First-principles data

calcite-type ScBO3 / SCAN / cell volume per atom: 9.9 Å^3/atom [experiment: volume = 9.93 Å³/atom (diffraction)]
Cr2VO6 (space group P42/mnm) / DFT (r2SCAN) / cell volume per atom: 9.6 Å^3/atom
cubic ordered Mg0.25Zn0.75S (space group P-43m) / HSEsol / cell volume per atom: 20.0 Å^3/atom
orthorhombic NaAgAs (space group Imm2) / DFT (r2SCAN) / cell volume per atom: 20.3 Å^3/atom
trigonal ordered ZnTe0.2Se0.8 (space group P3m1) / r²SCAN+rVV10 / cell volume per atom: 23.6 Å^3/atom
tetragonal Ti4MnRu3 (space group P4/mmm) / DFT (r2SCAN) / cell volume per atom: 14.4 Å^3/atom
orthorhombic CaTi2SnO6 (space group Pmm2) / DFT (r2SCAN) / cell volume per atom: 13.2 Å^3/atom
tetragonal Na2SrSiS4 (space group I-42m) / DFT (r2SCAN) / cell volume per atom: 23.4 Å^3/atom